Computed values

[HSE12s] Ni3CuAl2 intermetallic in Cmmm, (100) facet, 5.2 Å film: density of states within about 0.2 eV of the Fermi energy = 0.405 states/eV per atom
[HSE06] Ta4FeZn intermetallic in P4/mcc, (101) facet, 7.8 Å film (remark: doubtful: it includes the strain energy of another functional's geometry): specific surface energy = 2.69 J m-2
[BEEF-vdW] MnIr3 intermetallic in Pm-3m (remark: doubtful: it includes the strain energy of another functional's geometry): formation energy per atom = -0.17 eV per atom
[AM05] palladium germanide (Pd3Ge4) in R-3m: density of states within about 0.4 eV of the Fermi energy = 0.384 states/eV per atom
[HSE06] radium silver tin sulfide (RaAg2SnS4) in I222: calculated smallest direct gap = 2.273 eV
[PET-OMat-S (machine-learned potential)] Co4Cu3NiP4 in I-42m: v_t (polycrystal) = 2.181 km s⁻¹, Debye temperature from elastic wave velocities = 327.3 K
[PBEsol] La2AgIn3 intermetallic in P3m1: min. optical phonon freq. at Γ (imag. as negative) = 75.98 1/cm
[BLYP] ZrNi2Sb in P63/mmc: density of states within about 0.4 eV of the Fermi energy = 0.628 states/eV per atom
[PBEsol] Ca2Cu2Ga intermetallic in Immm, (100) facet, 4.2 Å film: calculated energy band gap = 0.00 eV
[SevenNet-0 (machine-learned potential)] CaPd2Sn in P63/mmc, (10-10) surface, 3.9 Å film: specific surface energy = 1.01 J m-2
[PBE0] lenaite (FeAgS2): calculated largest E_g near the Fermi energy = 2.590 eV, calculated HOMO-LUMO gap = 2.590 eV, highest spin magnetic moment among all atomic sites = 3.732 μB; vs experiment: FeAgS2 (I-42d): band gap = 0.88 eV (nanostructure, optical measurements on nanowire ensembles)
[MACE-MPA-0 (machine-learned potential)] Ti2Ca2SO5 in Fmm2: bulk modulus B_0 = 91 GPa
[MACE-MPA-0 (machine-learned potential)] cesium cobalt phosphide (CsCo2P2) in I4/mmm, (100) facet, 3.6 Å film: specific surface energy = 0.99 J m-2
[HISS] Hg(10-11) surface in P6_3/mmc, 10.0 Å film (remark: doubtful: it includes the strain energy of another functional's geometry): specific surface energy = 0.17 J m-2
[r2SCAN] BaCu intermetallic in R-3m: density of states within about 0.4 eV of the Fermi energy = 0.768 states/eV per atom
[PBEsol] Hf2MoFe3 in R-3m, Re substituting for Mo, 1 in 4 (remark: not the ground state): unit cell dimension a = 5.030 angstrom, c lattice constant = 11.68 angstrom, average of the 6 shortest interatomic distances from the doping site = 2.429 angstrom, ΔV_atom/V_atom = -0.278 %
[r2SCAN+rVV10] molybdenum telluride (MoTe2) in P-6m2, two-dimensional (2D) nanosheet, 3 layers: calculated smallest direct gap = 1.087 eV; vs experiment: bulk MoTe2 (P63/mmc): smallest direct gap = 1.03 eV (room-temperature photoluminescence)
[optPBE-vdW] FeCo3Ni3 intermetallic in R3m, (11-20) facet, 4.9 Å film: magnetic moment = 1.42 μ_B/atom
[PBEsol] palladium silver thallium chloride (PdAgTl2Cl6) in Fm-3m, Pb replacing Tl (PbTl), 1 in 8 (remark: doubtful): ΔE_sub = -0.05 eV
[r2SCAN] TaMo15 in Pm-3m, neutral Mo vacancy (site 3 of 4), 32-atom cell: density of states within about 0.4 eV of the Fermi energy = 0.576 states/eV per atom
[PBEsol+DMFT] PdPtTe2Se2 in Pc, P replacing Te (PTe) (next to 1 Pd, 2 Pt and 1 Se), 1 in 8: largest local d moment surviving at long times in the paramagnet = 0.052 μB, instantaneous d-shell moment (maximum over sites) = 0.825 μB
[rev-vdW-DF2] Hf2N2Se in P6_3/mmc, Si replacing N (SiN), 1 in 16 (remark: doubtful: the moment doesn't fit the electron count, so bands are partly filled on this k-mesh): net spin magnetisation per cell = 0.667 μB, highest spin magnetic moment among all atomic sites = 0.097 μB
[HSE06] BeGeAs2 in I-42d: calculated energy band gap = 1.28 eV
[r2SCAN+SOC] AgTeF6 in Fm-3m, neutral F vacancy (VF), 32-atom cell, from the pure elements: formation energy E_f = 1.77 eV
[HSEsol] sodium nickel oxide (NaNiO2) in P2_1/c, (010) facet, 13.5 Å film (remark: doubtful: this k-mesh is coarse for a metal): ionization potential = 5.11 eV
[PBEsol] Ti2AlSn intermetallic in P4/mmm, neutral Al interstitial (Al_i), 32-atom cell: density of states within about 0.4 eV of the Fermi energy = 0.758 states/eV per atom
[r2SCAN] cubic Hf3N4 in I-43d, neutral N vacancy (VN), 28-atom cell, N-rich (remark: doubtful): formation energy E_f = 3.94 eV
[r2SCAN+SOC] HfRhNi4 in F-43m, Pt substituting for Rh, 1 in 4: density of states within about 0.4 eV of the Fermi energy = 1.158 states/eV per atom
[r2SCAN] MgHfZr6 intermetallic in P4/mmm, Y replacing Zr (YZr) (next to 4 Hf and 8 Zr), 1 in 24: unit cell dimension a = 4.523 angstrom, c lattice constant = 9.033 angstrom, average of the 12 shortest interatomic distances from the doping site = 3.237 angstrom, ΔV_atom/V_atom = 0.912 %
[MS1] francium potassium arsenide (FrK2As) in Fm-3m, Si replacing As (SiAs), 1 in 8 (remark: doubtful: it includes the strain energy of another functional's geometry): ΔE_sub = 2.74 eV
[PBEsol] palladium silicide (Pd13Si2) in P-1: min. optical phonon freq. at Γ (imag. as negative) = 61.37 1/cm
[HSE06] cesium potassium chloride (CsK2Cl3) in Immm: calculated energy band gap = 6.15 eV